DFT results

A neutral vacancy (VNi) in fcc nickel (27-atom cell) was studied in DFT (PBE), where its density of states within about 0.4 eV of the Fermi energy equals 1.548 states/eV per atom and its maximum local spin moment equals 0.691 μB. A S substitutional on As (SAs) in InGaNAs [P3m1] (25% S) was studied in DFT (PBE), where its density of states within about 0.4 eV of the Fermi energy equals 0.254 states/eV per atom. Within DFT (PBE), PdNiSi$_{2}$ (010) [P2$_{1}$/m] (5.1 Å film) is found to have an average nearest-neighbor distance ⟨d$_{NN}$⟩ of 2.289 Å, a slab thickness between the outermost nuclei of 3.376 Å and a closest atom–atom distance of 2.228 Å. MgCd4ZnSe3S3 [Pm] was studied in BLYP (remark: doubtful: it includes the strain energy of another functional's geometry), where its mixing energy relative to MgCd$_{4}$ZnSe$_{6}$ and MgCd$_{4}$ZnS$_{6}$ in the Pm structure equals 6.338 meV/atom. WMoSe$_{3}$Te [Pmn2$_{1}$] was studied in rev-vdW-DF2 (remark: doubtful), where its average electron effective mass equals 0.46 m_e. Within r²SCAN+rVV10, W substituting for Mo (site 2 of 2) in delta-MoN [P63mc] (1 in 16) is found to have a density of states within about 0.4 eV of the Fermi energy of 0.364 states/eV per atom. Within DFT (PBEsol), Ga substituting for Si in stannite Cu2HgSiTe4 [I-42m] (1 in 4) is found to have an energy of substitution of -0.63 eV. Na$_{2}$Au (100) [I4/mcm] (11.1 Å film) was studied in DFT (PBE) (remark: doubtful), where its density of states within about 0.2 eV of the Fermi energy equals 0.357 states/eV per atom. Within DFT (PBEsol), orthorhombic silver(I) selenide (100) (4.5 Å film) is found to have an average nearest-neighbor distance ⟨d$_{NN}$⟩ of 2.520 Å, a slab thickness between the outermost nuclei of 3.517 Å and a closest atom–atom distance of 2.485 Å. The (110) surface of zinc-blende SiGe [F-43m] (17.7 Å film, hydrogen-capped) was studied in DFT (PBE), where its conduction band minimum below the vacuum level equals 3.60 eV. Within rev-vdW-DF2, a two-dimensional structure of orpiment (diarsenic trisulfide) (1 layer) is found to have a VBM depth below vacuum of 5.95 eV. Within DFT (PBEsol), a Ga substitutional on Au (GaAu) (site 1 of 3) in Au$_{3}$CuSn$_{4}$ [P2/m] (8.33% Ga) is found to have a lattice constant a of 5.376 Å, a lattice parameter b of 4.278 Å, a length of lattice vector c of 7.499 Å, an average nearest-neighbor distance at the 8-coordinate dopant site of 2.793 Å and a per-atom volume change ΔV/V$_{0}$ of 0.248 %. Li$_{6}$VBr$_{2}$Cl$_{6}$ [Fm$\bar{3}$m] was studied in DFT (r2SCAN), where its volume per atom equals 18.9 Å^3/atom. Within DFT (r2SCAN), a Ga substitutional on Si (GaSi) (next to 6 Co, 1 Ir and 6 Si) in Co$_{3}$IrSi$_{4}$ [R3] (1 in 16) (remark: doubtful: the moment doesn't fit the electron count, so bands are partly filled on this k-mesh) is found to have a calculated energy gap between occupied and unoccupied states of 0.000 eV. Within r²SCAN+rVV10, a Ge substitutional on Ga (GeGa) in zinc-blende gallium antimonide [F$\bar{4}$3m] (1 in 16) (remark: doubtful: it includes the strain energy of another functional's geometry) is found to have an energy of substitution of 1.26 eV. Within DFT (PBEsol), fluorite-type cobalt disilicide (110) [Fm$\bar{3}$m] (9.4 Å film) is found to have an average nearest-neighbor distance ⟨d$_{NN}$⟩ of 2.285 Å, a slab thickness between the outermost nuclei of 7.516 Å and a closest atom–atom distance of 2.280 Å. The (001) facet of dititanium carbide (Ti$_{2}$C) [Fd$\bar{3}$m] (6.4 Å film) was studied in DFT (PBEsol), where its electron work function equals 3.88 eV. Within DFT (PBE), an Al substitutional on Si (AlSi) in orthorhombic platinum silicide (1 in 16) is found to have a density of states within about 0.4 eV of the Fermi energy of 0.252 states/eV per atom. ZrNbCN (110) [P4/mmm] (9.1 Å film) was studied in DFT (PBE), where its electron work function equals 2.97 eV. cubic CaZrO3 [Pm-3m] was studied in hybrid DFT (HSE06), where its calculated largest spacing between adjacent energy levels near the Fermi level equals 4.893 eV and its calculated energy gap between occupied and unoccupied states equals 4.893 eV. The (11-20) surface of AuAg [P-6m2] (7.3 Å film) was studied in DFT (PBE), where its average nearest-neighbor distance ⟨d$_{NN}$⟩ equals 2.812 Å, its slab thickness between the outermost nuclei equals 5.762 Å and its closest atom–atom distance equals 2.766 Å. Ba$_{2}$HfPbO$_{6}$ [P4/mmm] was studied in hybrid DFT (HSE06), where its calculated bandgap energy equals 1.48 eV. Ga$_{3}$PAsSb (11$\bar{2}$0) [P3m1] (8.1 Å film) was studied in DFT (LDA), where its conduction band minimum below the vacuum level equals 4.27 eV. Fe4Te7S [R3] was studied in DFT (PBE), where its mass density equals 8.081 g/cm^3, its average nearest-neighbor distance ⟨d$_{NN}$⟩ equals 2.523 Å, its lattice constant a equals 8.703 Å, its length of lattice vector c equals 10.80 Å, its average bond length from Te to its 4 closest atoms equals 2.626 Å and its average bond length from S to its 4 closest atoms equals 2.521 Å. Within DFT (PBE), an In substitutional on Ge (InGe) (4-fold site) in BaZrAl$_{4}$Ge$_{4}$ [P2/m] (25% In) is found to have a density of states within about 0.4 eV of the Fermi energy of 0.427 states/eV per atom. Within PBE+D3(BJ), Ca$_{2}$H$_{2}$ClBr [P4mm] is found to have a lattice constant a of 3.800 Å and a length of lattice vector c of 7.273 Å. A neutral S vacancy (VS) (site 2 of 5) in Mg$_{6}$S$_{5}$Se [P3m1] (36-atom cell, from the pure elements) was studied in DFT (PBEsol), where its formation enthalpy equals 4.22 eV. Within HSE03, the (110) facet of lithium hydride (LiH) [Fm$\bar{3}$m] (4.2 Å film) is found to have a conduction band minimum below the vacuum level of 1.21 eV. Within DFT (PBEsol), In2Ga3As5 [C2] (remark: doubtful: the gap is so narrow that the bands may be crossed or inverted) is found to have a calculated bandgap energy of 0.04 eV. In the lab, Ga0.6In0.4As (alloy, F-43m) shows a band gap of 0.9 eV (polycrystal, direct, n-type, extrapolated to 0 K, optical absorption). BaPb$_{3}$ (0001) [R$\bar{3}$m] (14.3 Å film) was studied in DFT (PBEsol), where its electron work function equals 3.22 eV. Within DFT (PBEsol), neutral interstitial N (N$_{i}$) in CsCl-type SrCd (32-atom cell, Sr-rich) is found to have a formation enthalpy of -0.33 eV. Within RPBE, anti-rutile dititanium nitride is found to have a volume per atom of 12.7 Å^3/atom. In experiments on it, the volume is 12.37 Å³/atom (diffraction).